Simulation summary

Crystal, Symmetry, System, Theory, Remark, Cell volume per atom [Å3/atom], experiment
TeSe, P4/mmm, -1.5% axial strain in the [110] direction, PET-OMAD-S (machine-learned potential), -, 26.1, -
TiO2, P42/nmc, under 7.5 GPa, GFN1-xTB (tight binding), -, 9.0, "TiO2 (P42/mnm) at ambient pressure: volume 10.39 Å³/atom (300 K, diffraction)"
AuCd4, Ccce, -, PBE, -, 23.7, -
low cristobalite (SiO2), -, -, PBEsol, -, 14.8, "volume 14.36 Å³/atom (301 K, diffraction)"
wurtzite AlN, -, +0.8% axial strain in the [0001] direction, MEAM (force field), -, 10.5, unstrained AlN (P63mc): volume 10.43 Å³/atom (diffraction)
B2 FeRh, -, -, r²SCAN, -, 13.4, volume 13.41 Å³/atom (diffraction)
Pt3PdSi4, Pm, -, PBEsol, -, 14.8, -
Na3TaS4, P-43m, -, SevenNet-l3i5 (machine-learned potential), -, 41.2, -
YGaAl2N4, C2/m, +1% axial strain in the [100] direction, LAK, "doubtful: the cells may differ in a second way, such as a distortion that only some of them made, so their differences needn't come from the stated change", 10.4, -
InGaNSb, P3m1, ε_biax = -2% in the (0001) plane, LDA, -, 20.5, -
NbP, I41md, +0.75% biaxial strain in the (100) plane, PET-MAD-S 1.6 (machine-learned potential), -, 16.1, -
Mo4S5Se3, Pm, "Pm-type order, 50% pairs of dissimilar atoms", GFN1-xTB (tight binding), doubtful: it relaxed to a cell whose proportions differ from the given one's by over 8%, 18.8, -
In2B2N3As, Cm, under 10 GPa, PET-MAD-S 1.6 (machine-learned potential), -, 11.9, -
CaFeF4, I4/mcm, ε_biax = -2.4% in the (001) plane, PBEsol, -, 12.2, -
Hg4S2SeTe, P3m1, -, Stillinger-Weber (force field), -, 27.7, -
V2Mo2Ge3Si5, Amm2, -, MACE-MPA-0 (machine-learned potential), -, 13.8, -
Ca2OsH6, Fm-3m, -1% biaxial strain in the (110) plane, MACE-MPA-0 (machine-learned potential), -, 10.5, -
2H-SiC, P63mc, -, LDA, -, 10.1, volume 10.34 Å³/atom (diffraction)
IrNiSi4, R-3m, at 2.5 GPa, rev-vdW-DF2, -, 14.3, -
Sn8C7Ge, P3m1, -, rev-vdW-DF2, -, 17.6, -
Ti2MnSn, Fm-3m, -, TPSS, doubtful, 15.7, -
HfZrTiN3, Imm2, -1% biaxial strain in the (001) plane, PBE, -, 11.1, -
wurtzite MgTe, -, -, PBEsol+SOC, -, 33.4, volume 32.42 Å³/atom (diffraction)
CdHgS2, Pmm2, ε_biax = -2% in the (100) plane, PBE, -, 26.0, -